(117) Fe4Mn surface (space group Fmmm) by DFT (r2SCAN) -> work function Φ 4.33 eV
(110) Al2Ta3C surface (space group P4_132) by BEEF-vdW, on RPBE's structures -> BEEF-vdW oxygen adsorption energy E_ads -2.54 eV
(001) ThCr2Si2-type Ni2BaAs2 surface, nonmagnetic calculation by DFT (r2SCAN) -> work function Φ 1.18 eV
SrMg2Ag4 (space group I4/mmm) by DFT (PBEsol) -> V/N 20.6 Å^3/atom
wurtzite-derived TiZnN2 by DFT (r2SCAN) -> modulus of elasticity in shear 61 GPa, modulus of elasticity 163 GPa
(10-10) hexagonal ZnSe surface by DFT (r2SCAN) -> specific surface energy 0.38 J m⁻² [expt.: ZnSe (F-43m): surface energy 0.6 J/m² ((110) face, fracture energy, fracture experiments)]
(301) Ru2MgLa2 surface (space group P4/mbm) by DFT (r2SCAN) -> work function Φ 2.47 eV
AlCu3Ca4 (space group Pmm2) by DFT (r2SCAN) -> modulus of elasticity in shear 17 GPa, modulus of elasticity 43 GPa
Pd2AgF5 (space group C2/m) by r2SCAN+rVV10 -> net spin moment 0.00 μB per atom
Zn4CdS5 (space group R3m) by r2SCAN+rVV10 -> ΔEf -0.92 eV per atom
W5Y36TeO72 (space group P-1) by DFT (r2SCAN) -> calculated bandgap energy 3.50 eV
Hf5Al2N3 (space group R-3m), substrate: GaN(0001) by DFT (r2SCAN) -> misfit strain for the best simple lattice match to GaN(0001) 0.2 %, in-plane strain for the best match to the GaN(0001) substrate without symmetry breaking 0.2 %, misfit strain for the best simple symmetry-preserving match to GaN(0001) 0.2 %, minimum coincidence cell area A_min on GaN(0001) for misfit up to 2% 9 Å²
AlFeZr (space group Amm2) by DFT (r2SCAN) -> modulus of elasticity in shear 79 GPa, modulus of elasticity 195 GPa
Hg2PbI6 (space group C2/c) by r2SCAN+rVV10 -> bulk modulus K 16 GPa
Cu2Al2Se3S (space group C2) by hybrid DFT (HSE06) -> ΔEf -0.85 eV per atom
Cu4Se5S (space group Pmmn) by DFT (r2SCAN) -> V/N 19.3 Å^3/atom
Ni2Y5Te2 (space group Cmcm) by DFT (r2SCAN) -> ρ_calc 6.02 g/cc, energy relative to competing phases 5 meV atom⁻¹, atomisation energy per atom 4.71 eV per atom, DOS at the Fermi level 0.81 per eV per atom
Li3PS4 (space group I-42m) by DFT (r2SCAN) -> V/N 19.6 Å^3/atom
SrLaTa2O3N3 (space group Pc) by hybrid DFT (HSE06) -> calculated bandgap energy 2.07 eV
GdLu3O6 (space group Ibca) by DFT (r2SCAN) (remark: the magnetic order is undecided) -> net spin moment 0.70 μB per atom
CoSiO3 (space group Pbca) by hybrid DFT (HSE06) -> maximum on-site magnetic moment 2.64 μB, magnetization 0.00 T, energy by which FM order is favored over the best competing order -2 meV per magnetic atom
stannite CdCu2GeTe4 by hybrid DFT (HSE06) -> V/N 28.9 Å^3/atom
K2NiF4-type Ca2SiO4 by DFT (r2SCAN) -> bulk modulus K 171 GPa [expt.: Ca2SiO4 (P21/c): bulk modulus 103 GPa (powder)]
Bi2SnSe4 (space group R-3m) by DFT (r2SCAN) -> electronic contribution to the dielectric constant from r2SCAN 18.91